Simulation summary

When C54 TiSi2 [Fddd] (+1.2% uniaxial strain along [001]) is calculated with r²SCAN, the resistivity ρ at 300 K is 11.4 micro-ohm cm. In the lab, unstrained TiSi2 (Fddd) shows a resistivity of 15 μΩ cm (bulk).
We ran GGA-PBEsol on Mo (-0.5% uniaxial strain along [110]) and found that its resistivity ρ at 300 K is 5.2 micro-ohm cm. In the lab, unstrained Mo (Im-3m) shows a resistivity of 5.2 μΩ cm (bulk).
When orthorhombic Nb2B3 [Imm2, No. 44] is calculated with GGA-PBEsol, the resistivity ρ at 300 K is 32.0 micro-ohm cm.
When orthorhombic ZrNbAl6 [Cmmm, No. 65] is calculated with r²SCAN, the resistivity ρ at 300 K is 15.8 micro-ohm cm.
When Zr3VIn2C2 [P3m1] is calculated with GGA-PBEsol, the resistivity ρ at 300 K is 26.1 micro-ohm cm.
We ran GGA-PBEsol on trigonal Ti2TaRe3 [P3m1, No. 156] and found that its resistivity ρ at 300 K is 12.1 micro-ohm cm.
We ran r²SCAN on tetragonal Zn3Ir [I4/mmm, No. 139] (on the lattice of Zn3Al) and found that its resistivity ρ at 300 K is 24.3 micro-ohm cm.
When orthorhombic HfTaWMo [Pmmm, No. 47] is calculated with GGA-PBEsol, the resistivity ρ at 300 K is 12.0 micro-ohm cm.
We ran r²SCAN on orthorhombic NbWB [Cmcm, No. 63] and found that its resistivity ρ at 300 K is 13.3 micro-ohm cm.
When ZnAg [P-3m1] is calculated with GGA-PBEsol, the resistivity ρ at 300 K is 5.1 micro-ohm cm. Measurements on ZnAg (phase not stated) find a resistivity of 6.2 μΩ cm (298 K).
We ran r²SCAN on rock-salt HfN [Fm-3m, No. 225] (-1% biaxial strain in the (111) plane) and found that its resistivity ρ at 300 K is 14.7 micro-ohm cm. Measurements on unstrained HfN (NaCl type, Fm-3m) find a resistivity of 32 μΩ cm.
When orthorhombic AgAl7 [Pmmm, No. 47] is calculated with r²SCAN, the resistivity ρ at 300 K is 4.9 micro-ohm cm.
When hexagonal TiTaAlC [P63mc, No. 186] is calculated with r²SCAN, the resistivity ρ at 300 K is 15.6 micro-ohm cm.
We ran GGA-PBEsol on TaP [Pnma] and found that its resistivity ρ at 300 K is 45.5 micro-ohm cm. As measured, TaP (I41md) has a resistivity of 77.98 μΩ cm (single crystal, in the basal plane, 300 K, dc transport in a PPMS).
When orthorhombic Y2ScNiCu2Al3 [Amm2, No. 38] is calculated with r²SCAN, the resistivity ρ at 300 K is 33.2 micro-ohm cm.
When trigonal SrCdZn2Si2 [P-3m1, No. 164] is calculated with GGA-PBEsol, the resistivity ρ at 300 K is 46.6 micro-ohm cm.
We ran r²SCAN on cubic MoNbV4 [F-43m, No. 216] and found that its resistivity ρ at 300 K is 15.8 micro-ohm cm.
We ran GGA-PBEsol on tetragonal Sr5Ga [P4/mmm, No. 123] (remark: doubtful) and found that its resistivity ρ at 300 K is 71.0 micro-ohm cm.
We ran r²SCAN on tetragonal Ni3Ga2Al [P4/mmm, No. 123] and found that its resistivity ρ at 300 K is 9.0 micro-ohm cm.
We ran GGA-PBEsol on tetragonal VIr [I41/amd, No. 141] and found that its resistivity ρ at 300 K is 26.6 micro-ohm cm.
We ran GGA-PBEsol on tetragonal Mg2TiCu [I4/mmm, No. 139] and found that its resistivity ρ at 300 K is 39.8 micro-ohm cm.
When tetragonal AgPdCuSn [I-4m2, No. 119] is calculated with GGA-PBEsol, the resistivity ρ at 300 K is 10.4 micro-ohm cm.
When rhombohedral MgScSe2 [R-3m, No. 166] is calculated with GGA-PBEsol, the resistivity ρ at 300 K is 40.5 micro-ohm cm.
We ran GGA-PBEsol on Ti2InN [R3m] and found that its resistivity ρ at 300 K is 32.5 micro-ohm cm.